Computed values

| formula | space group | case | theory | remark | result | measured |
|---|---|---|---|---|---|---|
| Pt₂GeSi | Pmn2₁ | (100) slab, 3.6-Å-thick slab | PBEsol | - | ⟨d_NN⟩ 2.440 angstrom; z_max − z_min of the slab's atomic positions 2.987 angstrom; minimum interatomic distance 2.405 angstrom | - |
| Li₄Au₂SiSn | R3m | neutral vacancy on the Au sublattice (11-fold site), relative to the pure elements, supercell of 32 atoms | PBE | doubtful: it includes the strain energy of another functional's geometry | defect formation enthalpy ΔH_f 1.5 eV | - |
| Zr3SnS8 | P-3m1 | sheet, 3 layers | PBE+D3(BJ) | - | energy of cleavage 0.4 J/m2 | - |
| HfSiSe | P4/nmm | Br-on-Se substitution, -1% biaxial strain in the (001) plane, 1/16 doping | PBEsol | - | unit-cell edge length a 3.552 angstrom; unit-cell parameter c 8.345 angstrom; mean distance between the dopant and its 4 nearest neighbours 2.760 angstrom; atomic volume change ΔΩ/Ω_0 0.352 % | - |
| MgSiN2 | P3m1 | (11-20) surface, 6.2 Å film | PBEsol | - | valence band maximum below the vacuum level 5.0 eV | - |
| FeNa₂O₄ | Cmcm | Mg-on-Na substitution (6-fold site), doped with 25% magnesium | LDA | - | calculated ε(lowest unoccupied) − ε(highest occupied) 0.000 eV | - |
| BaSe₂ | C2/c | (010) slab, 4.8-Å-thick slab | PBE | - | conduction band minimum below the vacuum level 3.9 eV | - |
| CuW | Cmme | (001) slab, 8.0-Å-thick slab | PBE | - | work function Φ 5.5 eV | - |
| 3C-SiC | F4̄3m | (110) slab, 6.2 Å layer with hydrogen surface passivation | r2SCAN+D3(BJ) | doubtful: it includes the strain energy of another functional's geometry | excess energy per unit surface area vs. the bulk and free H₂ molecules 0.130 J/m2 | - |
| Si₂CGe | Pmn2₁ | - | GFN1-xTB (tight binding) | doubtful: it relaxed to a cell whose proportions differ from the given one's by over 8% | average DOS within approximately ±0.4 eV of the Fermi level 0.082 states/eV per atom | - |
| B₃SbAs₂ | Imm2 | (010) slab, 15.7-Å-thick slab | r²SCAN | - | conduction band minimum below the vacuum level 4.7 eV | - |
| Sn₃Se₂S₄ | P1̄ | freestanding sheet, N = 2 layers | r2SCAN+D3(BJ) | - | ⟨d_NN⟩ 2.594 angstrom; geometric thickness (center to center of the outermost atoms) 9.300 angstrom; average interlayer distance d 6.080 angstrom | - |
| W | - | - | PBE | - | average DOS within approximately ±0.4 eV of the Fermi level 0.493 states/eV per atom | - |
| RbGeCl₃ | P2₁/m | (100) slab, 5.5-Å-thick slab | PBE+D3(BJ) | - | calculated bandgap 4.0 eV | bulk RbGeCl3 (P21/m): optical gap 3.9 eV (powder, UV-visible absorption edge) |
| ScGaSb2 | R-3m | - | WC | - | average DOS within approximately ±0.4 eV of the Fermi level 0.634 states/eV per atom | - |
| FeAgAs | P4/nmm | - | MACE-MPA-0 (machine-learned potential) | - | average volume per atom 15 Å3/atom | - |